rhombohedral Hf₅Ga₂C₃ (R-3m), -0.8% (10-10) biaxial strain by MACE-MPA-0 (machine-learned potential) => strain energy 1.779 meV/atom, avg. in-plane stress (+ = tension) -2.321 GPa
tetragonal Cs₂SnCl₅Br (I4mm) by HSE06 => ΔE_f -1.59 eV per atom
TaMoN (P4/nmm) by PET-OMat-S (machine-learned potential) => Voigt–Reuss–Hill shear modulus 158.0 GPa, E_Hill 403.6 GPa, C11 507.5 GPa, C12 247.1 GPa, C13 174.6 GPa, C33 514.8 GPa
tetradymite-type Sb₂SeTe₂ by rev-vdW-DF2 => atomic volume 30.9 Å³ per atom [observed: volume 30.32 Å³/atom (302 K, diffraction)]
Ni7Ga (I4/mmm) by BLYP => net spin moment 0.31 μ_B/atom
rhombohedral COSe (R3m) by rVV10 (remark: doubtful) => m_e* 1.27 mₑ
monoclinic C₄H₂N₂O₄ (P2₁/c), at 3 gigapascals by SevenNet-0+D3(BJ) (machine-learned potential) => lowest zone-center optical phonon frequency (negative if imaginary) 105.7 1/cm
In3AlGaPAs4 (C2), -4.5% biaxial strain in the (100) plane by r²SCAN => strain energy 34.99 meV/atom, avg. in-plane stress (+ = tension) -5.101 GPa
Rb2GeSb2 (Ibam), on the lattice of Rb2SnSb2 by HSE06 => Debye temperature derived from elastic moduli 129.6 K
tetragonal Sr₅Ba (P4/mmm) by GGA-PBEsol => crystal density 3.044 g/cm³, mean NN distance 4.067 Å, unit-cell parameter a 4.712 Å, length of lattice vector c 14.14 Å, ⟨d_NN⟩ (Ba site, 8-fold coordination) 4.129 Å
trigonal Gd₂Pd₆In (P-3m1), uniaxial [0001] strain of -0.75% by PET-OMat-S (machine-learned potential) => atomic volume 19.5 Å³ per atom
cubic VRuFeIn (F-43m), using the TaRuFeIn cell parameters by LDA => calculated bandgap 0.00 eV
tetragonal MnCoNbSi₂ (I-4m2), using the MnCoZrSi₂ cell parameters by GGA-PBEsol => mean NN distance 2.389 Å, ⟨d_NN⟩ (Nb site, 16-fold coordination) 2.977 Å
WCuAl (Imma) by LDA (remark: doubtful: it includes the strain energy of another functional's geometry) => ΔE_f -0.11 eV per atom
beta-InSe (P63/mmc), +2% uniaxial strain along [0001], other dimensions held by GW (G0W0@HSE06) => calculated E_g^dir 1.690 eV [observed: unstrained InSe (P63/mmc): band gap 1.27 eV (300 K, optical absorption)]
rhombohedral Zr₅C₄O (R-3m) by OFR2 (remark: doubtful: it includes the strain energy of another functional's geometry) => ΔE_f -1.41 eV per atom